r2SCAN meta-GGA gives MgY3N (Pm-3m) a bulk elastic modulus of 76 GPa. r2SCAN meta-GGA gives the potassium aluminum selenide KAlSe₂ (I4̄2d, tetragonal) (remark: without LO-TO splitting) a highest-frequency Γ mode without LO–TO splitting of 379 cm⁻¹. r2SCAN meta-GGA predicts that layered hexagonal MoMgN₂ (+1.5% isotropic strain within the (101̄0) plane) has a total (electronic + ionic) dielectric constant of 15.8. DFT (PBEsol) gives the barium lead oxide BaPb₂O₃ (Imma, orthorhombic) an E_f of -1.64 eV per atom. SCAN+rVV10 gives Ti₃C₂Ta (P6₃/mmc, hexagonal) an average DOS within approximately ±0.4 eV of the Fermi level of 0.569 states/eV per atom. DFT-LDA predicts that the Co-Pd-Ag-In compound CoPdAg₂In (P3m1, trigonal) ((0001)-plane biaxial strain: +2.4%, cell clamped out of plane) has a magnetic moment per atom of 0.36 μB/atom. DFT (PBEsol) predicts that the Hf-Nb compound HfNb (Cmmm, orthorhombic) has a lowest optical phonon frequency at Γ (imaginary shown as negative) of -34.10 cm⁻¹. TPSS gives cubic NiIrSr₂O₆ (remark: doubtful: it includes the strain energy of another functional's geometry) an E_f of -1.64 eV per atom. HSE06 hybrid DFT gives the Hf-Pt-Pd compound Hf₂PtPd (Amm2, orthorhombic) an E_f of -1.04 eV per atom. r2SCAN meta-GGA gives GaN (P42/mnm) (remark: without LO-TO splitting) a highest-frequency Γ mode without LO–TO splitting of 752 cm⁻¹. When GaN (F-43m) is measured, the highest zone-centre phonon is 552 cm⁻¹. r2SCAN meta-GGA predicts that SrTa2Si2C (P4/mmm) has an E_f of -0.51 eV per atom. DD-PBE0 gives the Li-Zr-Pt-Ga compound LiZrPtGa (F4̄3m, cubic) (+4.5% isotropic strain within the (001) plane) a calculated minimum direct band gap of 1.752 eV. AM05 gives the potassium calcium cadmium antimonide K₂CaCdSb₂ (P4̄m2, tetragonal) (under uniaxial strain of -1.2% in the [100] direction) a strain energy of 0.678 meV atom⁻¹ and a uniaxial tensile stress (negative in compression) of -0.502 GPa. AM05 predicts that the yttrium platinum oxide Y₂PtO₂ (I4/mmm, tetragonal) (remark: doubtful) has an average DOS within approximately ±0.2 eV of the Fermi level of 0.009 states/eV per atom. SCAN+rVV10 gives Ca₃PBr₃ (Pm3̄m, cubic) an electron band mass of 0.42 mₑ. RS-DDH gives Ca₃NF₃ (P2₁/m, monoclinic) a calculated minimum direct band gap of 4.639 eV.